Formula, Symmetry, Case, experiment, Functional, Result
TaW5, Cmmm, at 3 GPa, -, PBEsol, length of lattice vector a 3.161 angstrom; b-axis length 4.482 angstrom; cell parameter along the c axis 13.41 angstrom; mass density 19.24 g/cm3; nearest-neighbor distance averaged over all atoms 2.718 angstrom; average nearest-neighbor distance at the 8-coordinate Ta site 2.762 angstrom
Ba2IrO4, "I4/mmm, #139", -, "a = 4.03, c = 13.333 Å (K2NiF4-type layered perovskite, tetragonal)", LDA, length of lattice vector a 3.946 angstrom; cell parameter along the c axis 13.06 angstrom; mass density 8.669 g/cm3; nearest-neighbor distance averaged over all atoms 2.168 angstrom; smallest first-neighbour distance of iridium 1.973 angstrom; first-shell Ir bond distance (max.) 2.031 angstrom
MnS, "P4/nmm, #129", at 2 gigapascals, "MnS (cubic, Fm-3m) at ambient pressure: density 3.99 g/cm³ (theoretical density)", PBEsol, length of lattice vector a 3.467 angstrom; cell parameter along the c axis 5.179 angstrom; mass density 4.641 g/cm3; nearest-neighbor distance averaged over all atoms 2.217 angstrom
MnFe2Co, Pmmm, -0.75% uniaxial strain along [100], -, PBE, length of lattice vector a 2.794 angstrom; b-axis length 4.026 angstrom; cell parameter along the c axis 4.037 angstrom; mass density 8.246 g/cm3; nearest-neighbor distance averaged over all atoms 2.450 angstrom; smallest first-neighbour distance of manganese 2.450 angstrom
NiAl, "C2/m, #12", -2% biaxial strain parallel to (010), unstrained NiAl (Pm-3m): density 5.86 g/cm³, r²SCAN, length of lattice vector a 10.88 angstrom; b-axis length 2.758 angstrom; cell parameter along the c axis 4.944 angstrom; mass density 5.957 g/cm3; nearest-neighbor distance averaged over all atoms 2.408 angstrom; smallest first-neighbour distance of nickel 2.389 angstrom
TaWS3Se, "P3m1, #156", -, -, PBE+D3(BJ), length of lattice vector a 3.256 angstrom; cell parameter along the c axis 12.24 angstrom; mass density 7.980 g/cm3; nearest-neighbor distance averaged over all atoms 2.457 angstrom
CoCuGe2, "Pmn21, #31", -1% biaxial strain parallel to (100), -, PBEsol, length of lattice vector a 3.523 angstrom; b-axis length 5.283 angstrom; cell parameter along the c axis 5.750 angstrom; mass density 8.307 g/cm3; nearest-neighbor distance averaged over all atoms 2.342 angstrom; smallest first-neighbour distance of germanium 2.321 angstrom
Cs2SrV4O12, "P4/mmm, #123", -, "a = 7.916, c = 5.58 Å (diffraction)", PBE+U, length of lattice vector a 8.065 angstrom; cell parameter along the c axis 5.708 angstrom
CuGaO2, R3m, -, CuGaO2 (R-3m): density 6.034 g/cm³ (X-ray), PBEsol, length of lattice vector a 3.247 angstrom; cell parameter along the c axis 15.60 angstrom; mass density 5.779 g/cm3; nearest-neighbor distance averaged over all atoms 1.900 angstrom; smallest first-neighbour distance of copper 1.953 angstrom; first-shell Cu bond distance (max.) 1.953 angstrom
ScTaO4, P21, -, -, PBEsol, length of lattice vector a 4.999 angstrom; b-axis length 5.059 angstrom; cell parameter along the c axis 5.202 angstrom; mass density 7.424 g/cm3; nearest-neighbor distance averaged over all atoms 2.013 angstrom; lattice angle β of the conventional cell 99.71 °
ZnIn2Se4, "Aem2, #39", -, "ZnIn2Se4 (defect chalcopyrite, I-4): density 5.44 g/cm³", r²SCAN, length of lattice vector a 8.131 angstrom; b-axis length 8.138 angstrom; cell parameter along the c axis 11.62 angstrom; mass density 5.279 g/cm3; nearest-neighbor distance averaged over all atoms 2.526 angstrom; shortest In–X distance (X any atom) 2.563 angstrom
MgGeN2, "R-3m, #166", -, "MgGeN2 (Pna21): density 4.41 g/cm³ (X-ray density, X-ray powder diffraction)", PBE, length of lattice vector a 2.992 angstrom; cell parameter along the c axis 15.03 angstrom; mass density 5.341 g/cm3; nearest-neighbor distance averaged over all atoms 2.098 angstrom; smallest first-neighbour distance of nitrogen 2.060 angstrom; first-shell N bond distance (max.) 2.213 angstrom
PtNiSi, "F-43m, #216", -, -, PBE, length of lattice vector a 5.613 angstrom; mass density 10.59 g/cm3; nearest-neighbor distance averaged over all atoms 2.431 angstrom
Li4TaBiV2O12, "R3, #146", -, -, PBEsol, length of lattice vector a 5.085 angstrom; cell parameter along the c axis 27.13 angstrom; mass density 5.835 g/cm3; nearest-neighbor distance averaged over all atoms 1.867 angstrom; smallest first-neighbour distance of tantalum 1.873 angstrom; first-shell Ta bond distance (max.) 1.873 angstrom
Gd2Fe12P7, "P-6, #174", -, -, PBE+U, length of lattice vector a 8.984 angstrom; cell parameter along the c axis 3.657 angstrom
ordered W0.6Mo0.4, "Fmmm, #69", +1% biaxial strain parallel to (001), -, PBEsol, length of lattice vector a 3.177 angstrom; b-axis length 4.493 angstrom; cell parameter along the c axis 22.08 angstrom; mass density 15.66 g/cm3; nearest-neighbor distance averaged over all atoms 2.716 angstrom; smallest first-neighbour distance of tungsten 2.717 angstrom